Computed values

DFT (LDA) run on MnHgCl2 in C2/m, +2.4% biaxial strain in the (010) plane finished: largest atomic spin magnetic moment = 4.230 μ_B
LC-ωPBE run on Eu2FeH6 in Fm-3m, biaxial ε∥ = -0.5%, (001) plane finished: largest atomic spin magnetic moment = 6.854 μ_B, strain-induced change in total energy = 0.236 meV/atom, average in-plane stress (tensile positive) = -0.749 GPa
rev-vdW-DF2 run on MnHfF6 in R-3 finished: largest atomic spin magnetic moment = 4.570 μ_B
PBE0 run on LiFeF4 in Cmmm (remark: doubtful: the result may have an error that comes from the set-up or the analysis) finished: largest atomic spin magnetic moment = 4.224 μ_B
PBEsol+SOC run on wolframite-type nickel(II) molybdate in P2/c, biaxial ε∥ = -2%, (010) plane (remark: not the ground state) finished: largest atomic spin magnetic moment = 1.503 μ_B, maximum magnitude of the site-projected orbital moment = 0.147 μ_B; vs experiment: unstrained NiMoO4 (C2/m): ordered moment = 1.45 μB (for Ni, 1.5 K, neutron powder diffraction)
r²SCAN+rVV10 run on SrRhF6 in R-3 finished: largest atomic spin magnetic moment = 0.647 μ_B
r²SCAN+D3(BJ)-ATM run on Cs2MoOF5 in I4mm finished: largest atomic spin magnetic moment = 0.533 μ_B
PBEsol+SOC run on CrCdInF6 in P312 finished: largest atomic spin magnetic moment = 2.802 μ_B, maximum magnitude of the site-projected orbital moment = 0.038 μ_B
DFT (r2SCAN) run on CoCd3O4 in Pmmm finished: largest atomic spin magnetic moment = 2.623 μ_B
optB88-vdW+U run on ilmenite-type MnNiO3, biaxial ε∥ = -1%, (0001) plane finished: largest atomic spin magnetic moment = 2.904 μ_B; vs experiment: unstrained MnNiO3 (R-3): ordered moment = 2.2 μB (for Mn, neutron diffraction)
DFT (PBEsol) run on MnZn3Te4 in P-42m finished: largest atomic spin magnetic moment = 4.199 μ_B
hybrid DFT (HSE06) run on RuCuBi2O6 in R3 (remark: not the ground state) finished: largest atomic spin magnetic moment = 1.686 μ_B
DD-r²SCANH run on V4IBr7 in P3m1 (remark: not the ground state) finished: largest atomic spin magnetic moment = 2.745 μ_B
DFT (r2SCAN) run on Ca5VO6 in C2/m (remark: not the ground state) finished: largest atomic spin magnetic moment = 2.409 μ_B
vdW-DF-cx run on CaMgVI6 in P312, +1% biaxial strain in the (0001) plane finished: largest atomic spin magnetic moment = 2.802 μ_B
DFT (PBEsol) run on Mn2YBiO6 in R3, in the unit cell of Mg2YBiO6 finished: largest atomic spin magnetic moment = 3.629 μ_B
hybrid DFT (HSE06) run on CrCdAlF6 in P312, in the unit cell of CrCdInF6 finished: largest atomic spin magnetic moment = 2.598 μ_B
HSE12s run on VInSbF6 in P3, biaxially strained by +2% in the (0001) plane, cell otherwise fixed finished: largest atomic spin magnetic moment = 2.423 μ_B
r²SCAN+D4 run on LiSrCuCl3F3 in P1 (remark: not the ground state) finished: largest atomic spin magnetic moment = 1.008 μ_B
r²SCANh run on Na2AuCoO4 in Pm finished: largest atomic spin magnetic moment = 1.707 μ_B
hybrid DFT (HSE06) run on Cu2CdVS2Se2 in Fmm2 finished: largest atomic spin magnetic moment = 1.128 μ_B
BEEF-vdW run on vanadium(IV) selenide (VSe2) in R3m finished: largest atomic spin magnetic moment = 1.030 μ_B
LDA+U run on wolframite nickel tungsten oxide (remark: not the ground state) finished: largest atomic spin magnetic moment = 1.774 μ_B; vs experiment: ordered moment = 2.25 μB (for Ni, by neutron diffraction, on a single crystal)
HISS run on VTl2F4 in I4/mmm, biaxial ε∥ = +1.6%, (001) plane finished: largest atomic spin magnetic moment = 2.443 μ_B, strain-induced change in total energy = 2.791 meV/atom, average in-plane stress (tensile positive) = 1.547 GPa
DFT (r2SCAN) run on W2NbVTe8 in Imm2 finished: largest atomic spin magnetic moment = 1.579 μ_B
DFT (r2SCAN) run on CoPtF6 in R-3, biaxial ε∥ = -1.6%, (10-10) plane finished: largest atomic spin magnetic moment = 2.684 μ_B, strain-induced change in total energy = 1.682 meV/atom, average in-plane stress (tensile positive) = -1.363 GPa
WC run on CaV2O4 in Fd-3m finished: largest atomic spin magnetic moment = 1.513 μ_B; vs experiment: CaV2O4 (antiferromagnetic low-temperature phase, P21/c): ordered moment = 1.06 μB (for V, neutron powder diffraction)
TASK run on Mg4MnSe2Te3 in Imm2 (remark: not the ground state) finished: largest atomic spin magnetic moment = 4.562 μ_B
DFT (LDA) run on SrCeHg2 in P4/mmm finished: largest atomic spin magnetic moment = 0.825 μ_B, density of states within about 0.4 eV of the Fermi energy = 2.849 states/eV per atom, spin polarization near EF = 54.80 %
hybrid DFT (HSE06) run on MnHgS2 in P3m1, in the unit cell of CdHgS2 finished: largest atomic spin magnetic moment = 4.590 μ_B
WC run on Mn2CoAl in F-43m (remark: doubtful: the run may have ended in a false, metastable or unconverged electronic or spin state) finished: largest atomic spin magnetic moment = 3.203 μ_B
hybrid DFT (HSE06) run on Cs2RuClBr5 in I4mm finished: largest atomic spin magnetic moment = 1.557 μ_B